Computed values

[r2SCAN] orthorhombic ordered CdSe0.75S0.25 (space group Pmn21): energy of formation = -0.77 eV per atom
[HSE06] orthorhombic CsTaB2O6 (space group Pmn21): energy of formation = -2.68 eV per atom
[r2SCAN] fcc Cu, spin-unpolarized: energy of formation = 0.00 eV per atom
[r2SCAN] monoclinic Ca2NiIrO6 (space group P21/c): energy of formation = -1.95 eV per atom
[HSE06] triclinic Li4P2O7 (space group P-1): energy of formation = -2.47 eV per atom
[r2SCAN] orthorhombic Co3Ga2Ge2 (space group Immm): energy of formation = -0.09 eV per atom
[r2SCAN+rVV10] orthorhombic PdSeS (space group P212121): energy of formation = -0.32 eV per atom
[rev-vdW-DF2] trigonal Li3YBi2 (space group P-3m1): energy of formation = -0.72 eV per atom
[r2SCAN+rVV10] rhombohedral NbW4 (space group R-3m): energy of formation = -0.05 eV per atom
[HSE06] monoclinic VSbO5 (space group C2/c): energy of formation = -1.85 eV per atom
[HSE06+D3] SrB2Se4 (space group I422): energy of formation = -0.83 eV per atom
[r2SCAN] hexagonal SrCuP (space group P63/mmc): energy of formation = -0.96 eV per atom
[r2SCAN] tetragonal LiAlO2 (space group I-42d): energy of formation = -2.94 eV per atom [measured: LiAlO2 (P41212): formation enthalpy -1190 kJ/mol (298 K, Kubaschewski's thermochemical tables)]
[r2SCAN] tetragonal Zn4BeS5 (space group I-4): energy of formation = -1.02 eV per atom
[r2SCAN] rhombohedral RbNbF6 (space group R-3): energy of formation = -3.42 eV per atom
[r2SCAN] W6Fe7 mu phase: energy of formation = 0.13 eV per atom
[r2SCAN] tetragonal SmPaO4 (space group I41/amd), spin-unpolarized: energy of formation = -3.98 eV per atom
[r2SCAN] orthorhombic Sc3Ni4Si4 (space group Immm): energy of formation = -0.86 eV per atom
[r2SCAN+U] MnGeO3 ilmenite: energy of formation = -2.00 eV per atom
[r2SCAN] MgZn3S4 (space group P-43m): energy of formation = -1.14 eV per atom
[r2SCAN+rVV10] orthorhombic SrICl (space group Pnma): energy of formation = -2.40 eV per atom
[r2SCAN+rVV10] cubic Ag3TaSe4 (space group P-43m): energy of formation = -0.43 eV per atom
[r2SCAN] Ga2O3 (space group Cc): energy of formation = -1.92 eV per atom [measured: Ga2O3 (C2/m): formation enthalpy -1089 kJ/mol (298 K, Kubaschewski thermochemical tables)]
[r2SCAN] Sc3GaO6 (space group R-3): energy of formation = -3.40 eV per atom